First-principles data

We ran GFN1-xTB (tight binding) on a sheet of carbon (C) (+2% uniaxial strain in its plane, at right angles to a shortest lattice vector, other dimensions held) and found that its softest optical mode frequency at q = 0 (negative if unstable) is 778.1 cm-1.

We ran SevenNet-0 (machine-learned potential) on Ge3 N8 Si2 Sn1 in #6 and found that its E_f is -0.36 eV atom⁻¹.

When C3 Nb4 W2 in #12 is calculated with PET-OMAD-S (machine-learned potential), the cell volume per atom is 13.3 Å3/atom.

When beta-manganese pyrovanadate in #12 (+2.4% uniaxial strain along [010]) is calculated with PBE0, the calculated band gap is 1.92 eV. Experimentally, unstrained Mn2V2O7 (beta, monoclinic thortveitite-like, C2/m) has a band gap of 1.75 eV (powder, UV-vis diffuse reflectance).

We ran DFT (LDA) on In3GaSe3S in P3m1 (+1% biaxial strain in the (0001) plane) (remark: doubtful: the gap is so narrow that the bands may be inverted) and found that its electron band mass is 0.06 mₑ.

We ran MS2 on O5 Sn1 W1 in #9 (at 4 GPa) (remark: doubtful) and found that its hole eff. mass (directional harmonic avg.) is 7.239 mₑ.

We ran DFT (LDA) on rocksalt sodium fluoride (at 6 GPa) and found that its calculated band gap is 6.90 eV. As measured, NaF (NaCl structure, Fm-3m) at ambient pressure has a band gap of 11.6 eV.

When a sheet of Sb2 Sn1 Te4 (+1.5% uniaxial strain in its plane, at right angles to a shortest lattice vector) is calculated with PBE0@PBE, the calculated Eg (direct) is 1.413 eV.

We ran DFT-r2SCAN on O6 Pb1 Sr1 Zr2 in #38 and found that its D_calc is 6.556 g cm⁻³, its avg. NN distance rNN is 2.135 Å, its lattice constant a is 8.299 Å, its unit-cell edge length b is 5.869 Å and its unit-cell edge length c is 5.963 Å.

We ran DFT-PBE on NaCl-type cadmium telluride and found that its elastic stiffness coefficient c44 is 14.98 GPa, its polycrystalline Poisson's ratio ν (Hill average) is 0.325, its longitudinal sound velocity vl (polycrystalline) is 3.222 km s⁻¹, its transverse elastic wave velocity in the polycrystal is 1.641 km s⁻¹ and its ΘD (elastic) is 179.2 K. Experimentally, CdTe (F-43m) has a Debye temperature of 160.8 K (from elastic constants, limit T to 0 K). Experimentally, CdTe (zincblende, F-43m) has a Poisson's ratio of 0.41, a longitudinal speed of sound of 3.4 km/s (300 K) and a transverse speed of sound of 1.7 km/s (300 K).

We ran WC on face-centered cubic platinum and found that its density of electronic states g(E) within roughly 0.2 eV on either side of the Fermi level is 1.759 states/eV per atom and its average Fermi velocity is 4.391 10⁵ m/s.

We ran DFT-PBE on scandium tantalate (ScTaO4) in #119 and found that its shear modulus (VRH average) is 56.36 GPa, its polycrystalline Young's modulus (Hill) is 152.1 GPa, its elastic stiffness coefficient c11 is 372.8 GPa, its elastic stiffness coefficient c12 is 95.86 GPa and its elastic stiffness coefficient c13 is 116.4 GPa.

We ran DFT-PBEsol on a sheet of hafnium disulfide (HfS2) (on the lattice of HfSe2) and found that its electron affinity is 5.03 eV.

We ran DFT (LDA) on Cd3 S3 Se1 Zn1 in #44 and found that its electron band mass is 0.09 mₑ.

When SrCa2F6 in P-3m1 (-2.4% biaxial strain in the (0001) plane) is calculated with DFT-PBEsol, the cell volume per atom is 13.8 Å3/atom.

We ran DFT-PBEsol on CdZnW2O8 in P2 and found that its K0 is 139 GPa.

When Ni1 Pt1 S2 in #47 (+3% biaxial strain in the (001) plane) is calculated with DFT-PBEsol, the cell volume per atom is 17.3 Å3/atom.

We ran SevenNet-l3i5 (machine-learned potential) on Co1 Fe1 Ge2 Nd1 in #119 and found that its shear modulus (VRH average) is 48.67 GPa, its polycrystalline Young's modulus (Hill) is 128.2 GPa, its elastic stiffness coefficient c11 is 191.6 GPa, its elastic stiffness coefficient c12 is 67.78 GPa, its elastic stiffness coefficient c13 is 95.00 GPa and its elastic stiffness coefficient c33 is 150.6 GPa.

When LaYAl2O6 in R32 is calculated with DFT-PBEsol, the electron band mass is 1.24 mₑ.

We ran MACE-MPA-0 (machine-learned potential) on Al1 Ga3 O6 in #8 (+1% biaxial strain in the (100) plane) and found that its strain energy is 1.539 meV atom⁻¹ and its mean biaxial stress (tension positive) is 2.323 GPa.

We ran PET-OMat-S (machine-learned potential) on Fe1 K1 O6 Ti2 in #123 and found that its softest optical mode frequency at q = 0 (negative if unstable) is -181.1 cm-1.

We ran DFT-PBEsol on Pb1 Si7 in #6 and found that its cell volume per atom is 21.9 Å3/atom.

We ran DFT (LDA) on Fe1 Ru1 Te4 in #10 (+2% uniaxial strain along [010]) and found that its softest optical mode frequency at q = 0 (negative if unstable) is 109.8 cm-1.

We ran DFT-PBE on Mo1 N4 Nb1 Ti2 in #123 (at 4 GPa) and found that its density of electronic states g(E) within roughly 0.2 eV on either side of the Fermi level is 0.525 states/eV per atom.

When Co4 Hf1 Si4 Zr1 in #12 (+2% biaxial strain in the (100) plane) is calculated with PET-OMAD-S (machine-learned potential), the cell volume per atom is 13.4 Å3/atom.

We ran DFT-PBE on Cd1 Mg3 Te6 Zn2 in #156 and found that its hole eff. mass (directional harmonic avg.) is 0.340 mₑ, its shear modulus (VRH average) is 14.62 GPa, its polycrystalline Young's modulus (Hill) is 38.70 GPa, its elastic stiffness coefficient c11 is 59.01 GPa and its elastic stiffness coefficient c12 is 25.92 GPa.

We ran vdW-DF-C09 on Ga2PSb in P3m1 and found that its cell volume per atom is 24.8 Å3/atom.

We ran revPBE+D3(BJ) on Al3 As3 B2 P2 in #44 and found that its hole eff. mass (directional harmonic avg.) is 0.292 mₑ.

We ran SevenNet-l3i5 (machine-learned potential) on Ba1 O6 Sr1 Zr2 in #25 and found that its softest optical mode frequency at q = 0 (negative if unstable) is 52.02 cm-1.

When Ag1 Al6 Hf4 Zn1 in #12 (+4.5% shear strain between [010] and [100]) is calculated with DFT-PBEsol, the density of electronic states g(E) within roughly 0.4 eV on either side of the Fermi level is 0.563 states/eV per atom, the strain energy is 9.451 meV atom⁻¹ and the σ_shear is 3.987 GPa.

We ran WC on niobium diantimonide (NbSb2) in #12 (remark: doubtful) and found that its density of electronic states g(E) within roughly 0.2 eV on either side of the Fermi level is 0.158 states/eV per atom.

When NiHI in P63/mmc (-0.75% uniaxial strain along [0001]) is calculated with DFT (LDA) (remark: doubtful), the density of electronic states g(E) within roughly 0.2 eV on either side of the Fermi level is 0.498 states/eV per atom.